Crystal, Space group, expt., Functional, Computed minimum direct band gap [eV]
WMoS2Se2, P-6m2, "WMoS2Se2 (alloy, P63/mmc): optical gap = 1.74 eV (nanostructure, UV-Vis absorbance)", LDA, 1.179